Computed values

rock-salt lead monoselenide, under 1.5 GPa by GGA-PBEsol -> a-axis lattice constant 6.050 Å, mass density 8.586 g/cc, ⟨d_NN⟩ 3.025 Å, shortest Pb nearest-neighbour distance 3.025 Å, longest center-to-vertex distance in the Pb coordination polyhedron 3.025 Å, (V − V_0)/V_0 -2.606 %; vs experiment: PbSe (NaCl type, Fm-3m) at ambient pressure: density = 8.274 g/cm³ (300 K); PbSe (halite, Fm-3m) at ambient pressure: a = 6.124 Å (298 K)
GaAl3O6 in Pm by PBE0@PBE -> theoretical smallest direct gap 5.476 eV; vs experiment: GaAl3O6 (alloy, R-3c): band gap = 7.88 eV (film, XPS energy-loss onset)
La₃ScO₆ in R3 by B3LYP -> theoretical smallest direct gap 5.576 eV
VPt₂Si₃ in Pmc2₁ by GGA-PBEsol -> density of states within about 0.4 eV of the Fermi energy 0.352 states/eV per atom